DFT results

MgZnO2 (space group R-3m), under -1.5% of biaxial strain in the (0001) plane ({111} on the underlying cubic axes) / LDA / calculated widest gap near the Fermi level: 2.592 eV / calculated gap between filled and empty levels: 2.592 eV [observed: Mg0.5Zn0.5O (alloy): band gap 4.5 eV (film, metastable solid solution)]
alpha-gallium nitride, (10-10) facet, 5.6 Å thick film / HSE06@PBE / calculated smallest direct gap: 3.075 eV [observed: bulk GaN (P63mc): band gap 3.5 eV (bulk)]
CdHg2Te3 (cadmium mercury telluride) (space group Imm2) / PBEsol / volume: 34.5 Å³ per atom
HfZrH4 (space group C2/m) / PBE / energy of formation: -0.53 eV per atom
strontium hafnate (space group Pnma), (001) facet, 8.6 Å thick film / PBEsol / surface energy: 1.37 J/m²
ZrWSi (space group P31m) / PBEsol / density of states within about 0.4 eV of the Fermi level: 0.800 states/eV per atom
SnGe5Si2 (space group P3m1), Sb_{Sn} center, sublattice concentration 1/4 / r2SCAN / density of states within about 0.4 eV of the Fermi level: 0.174 states/eV per atom
ZnSiCS (space group R3m), (11-20) facet, 9.9 Å thick film / HSE06@PBE / calculated smallest direct gap: 2.135 eV
SnC3Si12 (space group I-4m2) / PET-OMAD-S (machine-learned potential) / energy of formation: 0.29 eV per atom
platinum (space group Fm-3m), (001) facet, 11.9 Å thick film / PBE+rVV10L (remark: doubtful) / density of states within about 0.2 eV of the Fermi level: 1.945 states/eV per atom
Zr2NbCN2 (space group Imm2), (010) surface, 6.8 Å film / optB88-vdW (remark: doubtful: it includes the strain energy of another functional's geometry) / surface energy: 1.67 J/m²
VCrCl6 (vanadium chromium chloride), sheet / PBE / net moment: 0.62 μB per atom
BaSrPt2As2 (barium strontium platinum arsenide) (space group P-3m1), neutral V_{Pt} center, calculated in a cell of 24 atoms / PBEsol / mean outward shift of the defect site's first shell of neighbours: 0.046 Å / largest shift of a host atom: 0.049 Å
Zn2SO (space group Cm), (010) facet, 15.6 Å thick film / PBE / calculated band gap: 1.81 eV [observed: ZnO0.5S0.5 (alloy): band gap 2.6 eV (films by pulsed laser deposition and ALD)]
Co2PtAl intermetallic (space group I4/mmm), (100) facet, 7.3 Å thick film / PBEsol / net moment: 0.72 μB per atom
Pt3Ni5Si8 (platinum nickel silicide) (space group Pm), neutral Si_{i} center, calculated in a cell of 32 atoms / r2SCAN / density of states within about 0.4 eV of the Fermi level: 0.281 states/eV per atom
HfZrSiGeO8 (space group I-4m2) / LDA / bulk modulus: 233 GPa
iron(III) niobate (space group Cmmm), Cl_{O} center (next to 2 Fe and 1 Nb), +2% biaxial strain in the (001) plane ({001} in the parent tetragonal cell), 1/16 doping / PBE (remark: not the ground state; doubtful) / density of states within about 0.4 eV of the Fermi level: 0.337 states/eV per atom / spin polarisation near the Fermi level: -53.93 %
Sn2Pb3Si3 (tin lead silicide) (space group P3m1) / r2SCAN / energy of formation: 0.36 eV per atom
hafnium oxide (space group P-3m1), sheet, N = 2 layers / HSE06@PBE / calculated band gap: 6.55 eV [observed: bulk HfO2 (monoclinic, P21/c): band gap 5.7 eV]
TaSiC2 (space group R3m), (11-20) facet, 9.6 Å thick film / rev-vdW-DF2 / density of states within about 0.2 eV of the Fermi level: 0.269 states/eV per atom
dizirconium silicide (space group I4/mcm), (101) facet, 6.2 Å thick film / PBEsol / mean distance to the nearest neighbour: 2.703 Å / distance between the film's outermost nuclei: 4.588 Å / shortest distance between two atoms: 2.636 Å
In2Al2N3P (space group Cm) / PBEsol / lattice constant a: 12.70 Å / lattice constant b: 3.501 Å / lattice constant c: 6.018 Å
iron(II) sulfide (space group P4/nmm), sheet, N = 3 layers / r²SCAN+rVV10 (remark: doubtful) / work function: 4.93 eV
silver chloride (space group P63mc), (10-10) facet, 7.3 Å thick film / rSCAN / ionization potential: 6.47 eV [observed: AgCl (Fm-3m): ionisation energy 6 eV (photoemission threshold)]
In2Ga3AlAsP5 (space group P1) / PBE / density: 4.181 g/cm³ / mean distance to the nearest neighbour: 2.428 Å / lattice constant a: 5.690 Å / lattice constant b: 5.707 Å / lattice constant c: 8.968 Å / mean distance from As to its 4 nearest neighbours: 2.512 Å
SnSi2 (tin silicide) (space group Imm2), (010) facet, slab thickness 18.6 Å, H-passivated / HSE06@PBE / ionization potential: 4.71 eV
Sn3Si3N8 (space group P-6), neutral V_{N} center (next to 1 Si), calculated in a cell of 28 atoms / r2SCAN (remark: doubtful: the moment doesn't fit the electron count, so bands are partly filled on this k-mesh) / net spin moment of the cell: 0.628 μB / largest spin moment on one atom: 0.137 μB
WMo3Pt2Ag2 (space group Pm) / PBE (remark: doubtful: it includes the strain energy of another functional's geometry) / energy of formation: 0.22 eV per atom
clinopyroxene magnesium metagermanate, (001) facet, 10.2 Å thick film / HSE06 / calculated smallest direct gap: 4.235 eV [observed: bulk MgGeO3 (Pbca): optical gap 5.68 eV (polycrystal, 295 K, diffuse reflectance)]
Fe4Ni intermetallic (space group C2/m) / EAM (force field) (remark: without LO-TO splitting) / top optical phonon: 370 cm⁻¹
MgCdSe2 (space group I-42d) / PET-OMat-S (machine-learned potential) / volume: 28.4 Å³ per atom